Relaxed structures from a DFT study of Cd on Pb's site in PbS (Fm-3m)

They can include metastable forms and reference structures, such as a clean host or a free molecule. Learned potentials proposed many of the starting structures, and made any amorphous part.

A periodic cell (CdPb26S27), relaxed in r2SCAN+rVV10:
54
Lattice="8.9129 0 -8.9129 0 8.9129 -8.9129 8.9129 8.9129 0" pbc="T T T"
Cd 8.916 8.925 -17.814
S 8.929 8.909 -15.002
Pb 5.972 8.913 -14.882
S 11.889 11.875 -14.862
Pb 11.894 14.854 -14.854
S 14.868 14.86 -14.875
Pb 8.912 2.964 -11.859
S 8.905 5.949 -11.886
Pb 11.884 5.945 -11.881
S 5.946 8.912 -11.894
Pb 8.889 8.913 -11.898
S 11.873 8.913 -11.881
S 8.908 11.869 -11.877
Pb 11.876 11.878 -11.878
S 14.852 11.879 -11.893
Pb 14.859 14.849 -11.889
Pb 8.915 14.866 -11.854
S 11.873 14.862 -11.882
S 8.918 2.785 -8.918
Pb 5.972 2.962 -8.921
Pb 11.856 2.966 -8.912
Pb 8.913 5.922 -8.915
S 5.953 5.955 -8.931
S 11.869 5.951 -8.919
S 2.821 8.91 -8.911
Pb 5.928 8.914 -8.943
S 8.914 8.906 -8.923
Pb 11.907 8.917 -8.892
S 15.004 8.91 -8.929
S 5.959 11.87 -8.926
Pb 8.917 11.935 -8.91
S 11.876 11.867 -8.914
Pb 5.974 14.865 -8.917
Pb 11.861 14.868 -8.906
S 8.911 15.027 -8.924
S 5.955 2.965 -5.959
Pb 8.917 2.964 -5.974
S 2.973 5.94 -5.952
S 8.919 5.948 -5.965
Pb 0.011 5.955 -5.965
S 5.957 8.914 -5.965
Pb 5.949 11.878 -5.95
S 8.924 11.871 -5.954
Pb 2.977 2.981 -5.941
Pb 5.949 5.949 -5.948
Pb 2.976 8.914 -5.946
Pb 8.94 8.917 -5.918
S 11.886 8.909 -5.949
S 2.967 2.964 -2.971
Pb 5.944 2.976 -2.979
S 5.94 5.946 -2.983
Pb 5.941 8.914 -2.972
Pb 2.949 0.003 -2.95
S 8.903 8.911 -2.841

A periodic cell (CdPb26S27, charge +2), relaxed in r2SCAN+rVV10:
54
Lattice="8.9129 0 -8.9129 0 8.9129 -8.9129 8.9129 8.9129 0" pbc="T T T"
S 8.332 8.909 -15.726
S 11.864 11.878 -14.858
Pb 11.861 8.914 -14.814
Pb 14.809 11.951 -14.813
Pb 11.837 14.804 -14.846
S 14.825 14.849 -14.828
Pb 8.919 3.019 -11.907
S 8.896 5.961 -11.895
S 11.855 8.913 -11.85
Pb 14.808 8.912 -11.876
S 8.899 11.864 -11.89
Pb 11.874 11.907 -11.876
S 14.858 11.87 -11.86
Pb 8.917 14.814 -11.904
S 11.878 14.871 -11.878
Pb 8.927 8.914 -11.834
Pb 14.837 14.795 -11.849
S 5.937 8.908 -11.711
S 8.965 2.91 -8.962
Pb 8.944 5.827 -8.958
S 9.024 8.905 -9.032
Pb 8.952 12.002 -8.952
S 8.958 14.902 -8.963
Pb 6.012 2.997 -8.876
Pb 11.903 3.021 -8.922
S 5.972 5.902 -8.885
S 11.884 5.963 -8.901
S 2.963 8.913 -8.89
Pb 5.926 8.909 -8.915
Pb 11.826 8.912 -8.931
S 5.976 11.925 -8.881
S 11.894 11.865 -8.899
Pb 6.012 14.826 -8.878
Pb 11.892 14.808 -8.924
S 15.74 8.905 -8.328
Pb 8.874 3.002 -6.014
S 8.879 5.896 -5.976
S 8.883 11.917 -5.975
Pb 8.868 14.827 -6.024
Pb 2.931 3.028 -5.931
S 5.915 2.975 -5.915
Pb 5.894 5.875 -5.905
S 2.945 5.956 -5.947
Pb 8.906 8.917 -5.938
S 11.7 8.919 -5.937
S 5.73 8.913 -5.742
Pb 14.598 8.913 -5.694
S 2.966 2.954 -2.965
Pb 2.958 5.919 -2.968
S 5.943 5.949 -2.952
S 8.889 8.912 -2.97
Pb 11.876 8.912 -2.975
Pb 5.927 3.025 -2.934
Cd 0.424 0.049 -0.432

A periodic cell (CdPb63S64), relaxed in r2SCAN+rVV10:
128
Lattice="-11.8838 0 11.8838 0 11.8838 11.8838 -11.8838 11.8838 0" pbc="T T T"
Pb -5.941 5.944 0.005
Pb -8.941 8.938 0.004
Cd -11.884 11.887 0.006
S -11.888 11.885 2.812
Pb -11.882 8.939 2.946
Pb -14.826 11.885 2.946
Pb -8.94 11.884 2.947
Pb -5.939 2.974 2.976
S -2.969 2.967 2.972
Pb -8.912 5.948 2.974
S -5.941 5.943 2.973
Pb -2.97 5.939 2.973
S -8.912 8.916 2.975
Pb -5.943 8.916 2.972
Pb -5.942 0.002 5.946
Pb -8.911 2.973 5.948
S -5.941 2.97 5.945
Pb -2.973 2.973 5.942
Pb -11.883 5.943 5.947
S -8.914 5.944 5.946
Pb -5.941 5.942 5.944
S -2.969 5.943 5.945
Pb 0 5.946 5.947
Pb -14.854 8.913 5.943
S -11.884 8.921 5.943
Pb -8.914 8.918 5.943
S -5.941 8.915 5.945
Pb -2.968 8.916 5.948
S -14.846 11.885 5.942
Pb -11.883 11.884 5.948
S -8.92 11.885 5.939
Pb -5.941 11.886 5.946
S -11.884 14.848 5.944
Pb -8.911 14.853 5.944
Pb -8.94 0.001 8.943
Pb -11.884 2.949 8.945
S -8.914 2.967 8.917
Pb -5.945 2.972 8.914
Pb -14.852 5.937 8.917
S -11.884 5.944 8.922
Pb -8.916 5.938 8.918
S -5.942 5.943 8.918
Pb -2.969 5.949 8.916
Pb -17.828 8.914 8.917
S -14.855 8.912 8.915
Pb -11.884 8.905 8.909
S -8.913 8.911 8.917
Pb -5.939 8.918 8.918
S -2.971 8.916 8.916
S -17.829 11.885 8.924
Pb -14.867 11.884 8.904
S -11.885 11.883 8.897
Pb -8.904 11.885 8.908
S -5.937 11.885 8.923
Pb -2.945 11.884 8.943
S -14.856 14.857 8.914
Pb -11.884 14.864 8.912
S -8.913 14.859 8.916
Pb -5.94 14.851 8.915
S -11.884 17.825 8.922
Pb -8.916 17.831 8.918
Pb -11.885 20.821 8.945
S -11.884 2.811 11.887
Pb -14.825 2.948 11.885
Pb -8.942 2.948 11.887
S -14.848 5.943 11.886
Pb -11.884 5.943 11.885
S -8.92 5.943 11.888
S -17.827 8.921 11.887
Pb -14.862 8.907 11.886
S -11.884 8.895 11.886
Pb -8.905 8.906 11.888
S -5.941 8.921 11.888
S -20.96 11.885 11.882
Pb -17.821 11.883 11.886
S -14.873 11.883 11.884
Pb -11.884 11.887 11.888
S -8.895 11.884 11.887
Pb -5.946 11.884 11.884
S -2.808 11.884 11.891
S -17.826 14.848 11.886
S -5.941 14.848 11.888
Pb -14.859 14.862 11.887
S -11.884 14.872 11.886
Pb -8.909 14.862 11.887
Pb -17.825 17.828 11.889
S -14.848 17.825 11.887
Pb -11.883 17.826 11.885
S -8.919 17.825 11.888
Pb -14.825 20.822 11.885
S -11.884 20.955 11.887
Pb -11.883 2.947 14.828
S -17.831 11.885 14.85
S -5.939 11.885 14.848
S -11.882 5.942 14.85
S -14.854 8.911 14.858
Pb -11.882 8.907 14.866
S -8.911 8.913 14.86
Pb -14.861 11.885 14.865
S -11.882 11.884 14.873
Pb -8.902 11.884 14.87
S -20.796 14.853 14.858
Pb -17.826 14.854 14.858
S -14.855 14.858 14.858
Pb -11.883 14.862 14.862
S -8.911 14.857 14.859
Pb -20.795 17.823 14.858
S -17.824 17.826 14.857
Pb -14.853 17.831 14.856
S -11.883 17.826 14.851
Pb -17.823 20.795 14.858
S -14.853 20.802 14.857
S -11.882 8.922 17.829
S -14.847 11.885 17.833
Pb -11.884 11.884 17.826
S -8.922 11.885 17.831
S -11.883 14.848 17.829
S -17.826 14.855 17.828
Pb -14.854 14.853 17.831
S -20.798 17.826 17.83
Pb -17.825 17.825 17.828
S -14.852 17.826 17.828
Pb -20.796 20.796 17.831
S -17.825 20.8 17.829
S -14.855 14.853 20.8
S -17.826 17.826 20.802
S -20.798 20.802 20.802
S -11.88 11.884 20.959

A periodic cell (CdPb26S27), relaxed in HSE06:
54
Lattice="8.9129 0 -8.9129 0 8.9129 -8.9129 8.9129 8.9129 0" pbc="T T T"
S 8.922 8.911 -15.005
Pb 11.879 8.922 -14.864
S 11.892 11.881 -14.861
Pb 11.888 14.855 -14.853
S 14.858 14.856 -14.874
Pb 8.911 2.945 -11.857
S 8.905 5.945 -11.881
Pb 11.884 5.955 -11.871
S 5.946 8.912 -11.886
Pb 8.894 8.915 -11.897
S 11.876 8.914 -11.879
S 8.909 11.875 -11.872
Pb 11.878 11.875 -11.882
S 14.855 11.881 -11.895
Pb 8.917 14.883 -11.857
S 11.873 14.855 -11.89
Pb 14.855 14.852 -11.888
Cd 8.917 0.008 -8.908
S 8.917 2.791 -8.915
Pb 5.976 2.949 -8.919
Pb 11.856 2.952 -8.909
Pb 8.916 5.942 -8.91
S 11.867 5.948 -8.914
Pb 2.946 5.972 -8.917
S 5.955 5.951 -8.929
S 2.825 8.91 -8.911
Pb 5.93 8.914 -8.934
S 8.914 8.909 -8.919
Pb 11.904 8.916 -8.895
S 15.001 8.912 -8.932
S 5.963 11.872 -8.926
Pb 8.915 11.911 -8.913
S 11.871 11.871 -8.916
Pb 5.976 14.878 -8.917
S 8.911 15.016 -8.926
Pb 5.976 0 -5.976
S 5.954 2.97 -5.957
Pb 8.921 2.955 -5.972
S 8.922 5.947 -5.97
Pb 0.004 5.969 -5.968
S 5.957 8.912 -5.961
S 11.882 8.905 -5.956
Pb 5.949 11.873 -5.954
S 8.922 11.872 -5.963
Pb 2.976 2.97 -5.941
S 2.977 5.939 -5.949
Pb 5.962 5.954 -5.949
Pb 8.938 8.915 -5.92
S 2.962 2.971 -2.97
Pb 5.944 2.974 -2.974
S 5.936 5.942 -2.986
Pb 5.956 8.913 -2.966
Pb 11.852 8.911 -2.942
S 8.908 8.909 -2.846

A periodic cell (CdPb26S27, charge +2), relaxed in HSE06:
54
Lattice="8.9129 0 -8.9129 0 8.9129 -8.9129 8.9129 8.9129 0" pbc="T T T"
S 8.312 8.907 -15.719
S 11.858 11.881 -14.852
Pb 11.833 14.798 -14.853
Pb 11.909 8.913 -14.815
Pb 14.804 11.954 -14.809
S 14.824 14.851 -14.827
Pb 8.917 3.026 -11.907
S 8.903 5.957 -11.897
S 11.852 8.913 -11.851
Pb 14.804 8.913 -11.923
S 8.905 11.866 -11.893
Pb 11.87 11.913 -11.874
S 14.853 11.874 -11.853
Pb 8.914 14.808 -11.9
S 11.877 14.872 -11.88
Pb 8.931 8.914 -11.794
Pb 14.844 14.792 -11.843
S 5.926 8.908 -11.715
S 8.967 2.92 -8.966
Pb 8.951 5.832 -8.965
S 9.017 8.902 -9.023
Pb 8.956 11.999 -8.958
S 8.959 14.885 -8.963
Pb 6.023 3.028 -8.864
Pb 11.901 3.026 -8.92
S 5.973 5.911 -8.885
S 11.888 5.96 -8.906
S 2.965 8.914 -8.897
Pb 5.914 8.911 -8.947
Pb 11.787 8.912 -8.938
S 5.975 11.915 -8.883
S 11.897 11.868 -8.905
Pb 6.026 14.796 -8.869
Pb 11.888 14.805 -8.922
S 15.731 8.903 -8.313
Pb 8.864 3.03 -6.024
S 8.882 5.904 -5.976
S 8.884 11.907 -5.976
Pb 8.857 14.798 -6.037
Pb 2.925 3.033 -5.938
S 5.913 2.973 -5.913
Pb 5.89 5.871 -5.9
S 2.939 5.953 -5.941
Pb 8.938 8.919 -5.925
S 11.706 8.919 -5.925
S 5.743 8.913 -5.754
Pb 14.606 8.913 -5.699
S 2.966 2.953 -2.966
Pb 2.955 5.914 -2.964
S 8.897 8.912 -2.971
Pb 11.87 8.912 -2.968
Pb 5.934 3.029 -2.929
S 5.939 5.946 -2.946
Cd 0.42 0.061 -0.426

A periodic cell (CdPb26S27), relaxed in DD-RSH-CAM:
54
Lattice="8.9129 0 -8.9129 0 8.9129 -8.9129 8.9129 8.9129 0" pbc="T T T"
S 8.922 8.912 -14.999
Pb 11.882 8.922 -14.862
S 11.892 11.881 -14.861
Pb 11.888 14.855 -14.853
S 14.858 14.857 -14.874
Pb 8.911 2.948 -11.857
S 8.905 5.947 -11.88
Pb 11.884 5.955 -11.871
S 5.947 8.912 -11.885
Pb 8.895 8.915 -11.897
S 11.875 8.914 -11.878
S 8.909 11.874 -11.871
Pb 11.878 11.875 -11.882
S 14.855 11.881 -11.895
Pb 8.917 14.88 -11.857
S 11.873 14.856 -11.89
Pb 14.855 14.852 -11.888
Cd 8.917 0.007 -8.909
S 8.918 2.796 -8.915
Pb 5.975 2.952 -8.919
Pb 11.857 2.954 -8.909
Pb 8.916 5.94 -8.91
Pb 2.947 5.969 -8.917
S 5.955 5.953 -8.929
S 11.867 5.95 -8.914
S 2.831 8.91 -8.911
Pb 5.93 8.914 -8.933
S 8.914 8.909 -8.919
Pb 11.904 8.916 -8.895
S 14.996 8.912 -8.932
S 5.963 11.871 -8.927
Pb 8.915 11.913 -8.913
S 11.871 11.869 -8.916
Pb 5.975 14.876 -8.917
S 8.91 15.012 -8.926
Pb 5.974 0.001 -5.974
S 5.955 2.969 -5.957
Pb 8.921 2.958 -5.972
S 8.922 5.949 -5.97
Pb 0.004 5.967 -5.967
S 5.959 8.912 -5.963
S 11.881 8.905 -5.956
Pb 5.95 11.874 -5.954
S 8.922 11.87 -5.964
Pb 2.977 2.97 -5.941
S 2.977 5.939 -5.949
Pb 5.962 5.954 -5.949
Pb 8.937 8.915 -5.92
S 2.962 2.97 -2.97
Pb 5.944 2.974 -2.974
S 5.936 5.943 -2.985
Pb 5.953 8.913 -2.968
S 8.908 8.909 -2.851
Pb 11.854 8.911 -2.944

A periodic cell (CdPb26S27, charge +2), relaxed in DD-RSH-CAM:
54
Lattice="8.9129 0 -8.9129 0 8.9129 -8.9129 8.9129 8.9129 0" pbc="T T T"
S 8.305 8.907 -15.714
S 11.858 11.88 -14.851
Pb 11.833 14.8 -14.854
Pb 11.898 8.914 -14.813
Pb 14.806 11.95 -14.811
S 14.824 14.852 -14.828
Pb 8.916 3.025 -11.908
S 8.904 5.959 -11.898
S 11.853 8.913 -11.852
Pb 14.802 8.912 -11.912
S 8.906 11.865 -11.892
Pb 11.871 11.914 -11.874
S 14.852 11.873 -11.852
Pb 8.913 14.809 -11.902
S 11.877 14.875 -11.88
Pb 8.933 8.914 -11.807
Pb 14.844 14.794 -11.843
S 5.93 8.907 -11.709
S 8.968 2.915 -8.966
Pb 8.949 5.833 -8.964
S 9.025 8.903 -9.031
Pb 8.955 11.998 -8.957
S 8.96 14.892 -8.964
Pb 6.022 3.02 -8.864
Pb 11.903 3.024 -8.919
S 5.972 5.91 -8.886
S 11.888 5.961 -8.907
S 2.981 8.913 -8.895
Pb 5.926 8.911 -8.936
Pb 11.8 8.912 -8.94
S 5.975 11.917 -8.884
S 11.898 11.867 -8.905
Pb 6.023 14.804 -8.871
Pb 11.891 14.806 -8.922
S 15.725 8.902 -8.306
Pb 8.865 3.022 -6.022
S 8.883 5.902 -5.975
S 8.886 11.908 -5.975
Pb 8.858 14.806 -6.035
Pb 2.925 3.031 -5.939
S 5.913 2.972 -5.913
Pb 5.891 5.875 -5.902
S 2.938 5.955 -5.94
Pb 8.927 8.918 -5.936
S 11.698 8.92 -5.928
S 5.737 8.913 -5.748
Pb 14.601 8.913 -5.695
S 2.966 2.951 -2.966
Pb 2.955 5.913 -2.964
S 8.895 8.912 -2.985
Pb 11.871 8.912 -2.969
Pb 5.935 3.027 -2.928
S 5.938 5.946 -2.946
Cd 0.417 0.057 -0.422
